orthorhombic Ga₂S₃ (gallium(III) sulfide) (Pbcn)
functional: HSE06 hybrid DFT
cell volume per atom: 17.6 Å3/atom
lab value: Ga2S3 (Cc): volume 21.34 Å³/atom (294 K, diffraction)

NaLiBe2Bi2 (P-3m1)
functional: PET-OMat-S (machine-learned potential)
cell volume per atom: 21.6 Å3/atom

monoclinic ordered Cd₀.₇₅Zn₀.₂₅Se₀.₇₅Te₀.₂₅ (Cm), [100] axis strained uniaxially by +1.5%
functional: Stillinger-Weber (force field)
cell volume per atom: 28.0 Å3/atom

rhombohedral AgCLa₂ (R3̄m)
functional: HSE06 hybrid DFT
cell volume per atom: 25.2 Å3/atom